Crystal; Space group; Case; Method; Remark; Result; experiment
Ti₃Mn₃InAs; No. 38; -; PET-OMat-S (machine-learned potential); without LO-TO splitting; ω_max(Γ) 287 cm-1; -
gamma-AgI; -; +3% biaxial strain parallel to (001); GGA-PBE; -; calculated E_gap 1.28 eV; unstrained AgI (zincblende, F-43m): band gap 2.8 eV
MgZnSi2N4; Pc; +1.8% shear strain between [010] and [001]; HSE06@PBE; -; calculated minimum direct energy gap 5.271 eV; -
cubic perovskite BaNbO₃; -; uniaxially strained by -0.75% along [110]; GGA-PBE; -; "calculated density 6.623 g/cc; mean nearest-neighbor separation 2.225 Å; smallest first-neighbour distance of oxygen 2.056 Å; maximum first-shell bond length around oxygen 2.063 Å; avg. transverse strain ε_T 0.218 %"; -
Cu₂Bi₂SbNCl₂; No. 160; pressurized to 1.5 GPa; rVV10; -; mean atomic volume 21.0 Å^3/atom; -
K₂SbNbO₆; No. 25; -; RPBE; doubtful; hole effective mass (harmonic mean over directions) 1.253 m_e; -
GeSe₂O₆; No. 14; at the lattice parameters of TiSe₂O₆; PBE0+D3(BJ)-ATM; -; calculated minimum direct energy gap 5.064 eV; unstrained GeSe2O6 (P21/c): band gap 5.27 eV (powder, optical diffuse reflectance)
FeBiI; Pmn21; -; SevenNet-l3i5 (machine-learned potential); -; formation energy from the elements 0.14 eV per atom; -
CdZn₅STe₅; No. 156; -; Stillinger-Weber (force field); -; lowest zone-center optical phonon frequency (negative if imaginary) 29.33 cm-1; -
Mo3InTe3; P63/m; -1.5% biaxial strain in the (0001) plane; r²SCAN; -; "ΔE vs. the undeformed cell 2.144 meV per atom; direction-averaged in-plane stress σ_ip (positive for tension) -0.893 GPa"; -
ε-GaTe; -; -; PBE+D3; -; formation energy from the elements -0.39 eV per atom; GaTe (C2/m): formation enthalpy -78 kJ/mol, or -0.40421 eV/atom (298 K, calorimetry)
Gd2EuO3; Imm2; +1.5% uniaxial strain along [100]; GGA-PBE; -; "maximum first-shell bond length around gadolinium 2.322 Å; avg. transverse strain ε_T -0.450 %"; -
SnAs; No. 225; at the lattice parameters of SnSb; SCAN; -; "density of states within about 0.2 eV of the Fermi energy 0.410 states/eV per atom; average v_F 12.66 10⁵ m/s"; -
trigonal Te; -; pressurized to 4.5 GPa; PBE+D3(BJ); -; "a-axis lattice constant 4.111 Å; cell parameter along the c axis 5.944 Å; calculated density 7.308 g/cc; mean nearest-neighbor separation 2.937 Å; smallest first-neighbour distance of tellurium 2.937 Å; maximum first-shell bond length around tellurium 2.937 Å"; "Te (hexagonal-rhombohedral, metallic, P3121) at ambient pressure: density 6.24 g/cm³; Te (α (γSe type), P3121) at ambient pressure: a = 4.457, c = 5.926 Å (298 K)"
AlN; No. 187; -; LDA (VWN); doubtful: the gap is so narrow that the bands may be crossed or inverted; calculated minimum direct energy gap 1.503 eV; AlN (F-43m): smallest direct gap 5.93 eV (film, spectroscopic ellipsometry)
rock-salt MgO; -; pressurized to 4.5 GPa; PBE+D3; -; calculated minimum direct energy gap 4.979 eV; MgO (Fm-3m) at ambient pressure: band gap 7.8 eV (direct)
SnSi5; Imm2; -1% biaxial strain in the (001) plane; PET-OMAD-S (machine-learned potential); -; lowest zone-center optical phonon frequency (negative if imaginary) 78.91 cm-1; -
Hf₄PtSi₃; No. 6; +3% biaxial strain parallel to (001); GGA-PBEsol; -; density of states within about 0.2 eV of the Fermi energy 0.608 states/eV per atom; -
TiRuO4; Cmmm; +2.4% shear strain between [001] and [010]; GGA-PBEsol; -; "density of states within about 0.2 eV of the Fermi energy 0.688 states/eV per atom; ΔE vs. the undeformed cell 1.932 meV per atom; tangential stress 2.463 GPa"; -
C11b NbSi₂; No. 139; +1% biaxial strain parallel to (001); GGA-PBE; -; mean atomic volume 15.1 Å^3/atom; unstrained NbSi2 (P6222): volume 14.60 Å³/atom (diffraction)
Li₂AgBi; No. 63; -; GGA-PBE; doubtful: the gap is so narrow that the bands may be crossed or inverted; calculated minimum direct energy gap 0.224 eV; -
Bi₂Se₂Te; -; two-dimensional (2D) nanosheet, under an in-plane biaxial strain of +1%; GGA-PBE; -; VBM depth below vacuum 5.98 eV; -
TiMn2NbO8; Cmmm; -; GGA-PBEsol; not the ground state; formation energy from the elements -2.34 eV per atom; -
LaGaSc₂O₆; No. 146; -1.2% biaxial strain parallel to (101̄0); GGA-PBE; -; calculated minimum direct energy gap 4.337 eV; -
LiMg₂Hg; No. 225; -; r2SCAN+D3(BJ); -; calculated E_gap 0.00 eV; -
SbGaPAs; No. 160; -; GGA-PBEsol; -; mean atomic volume 26.6 Å^3/atom; -
CaCdO₂; No. 123; at the lattice parameters of CaCuO₂; DFT-LDA; -; density of states within about 0.2 eV of the Fermi energy 0.132 states/eV per atom; -
Hf₂Zr₂N₃; No. 160; -; GGA-PBEsol; -; density of states within about 0.2 eV of the Fermi energy 0.639 states/eV per atom; -
SnPtSe4; -; sheet, +2.4% uniaxial strain in its plane, at right angles to a shortest lattice vector, other dimensions held; DFT-LDA; -; "ΔE vs. the undeformed cell 4.702 meV per atom; σ_2D (uniaxial, tensile positive) 1.680 N/m"; -
ordered In₀.₅Ga₀.₅Se; No. 23; -; GGA-PBEsol; doubtful: it includes the strain energy of another functional's geometry; formation energy from the elements -0.39 eV per atom; -
GeSe₂; No. 122; uniaxially strained by +1.5% along [001]; GGA-PBE; without LO-TO splitting; ω_max(Γ) 282 cm-1; -
AgCo₂AlO₄; No. 12; -; GGA-PBEsol; -; "calculated density 6.342 g/cc; mean nearest-neighbor separation 1.919 Å; a-axis lattice constant 12.05 Å; lattice parameter b 2.848 Å; cell parameter along the c axis 4.877 Å; lattice parameter β (conventional cell) 98.00 deg"; -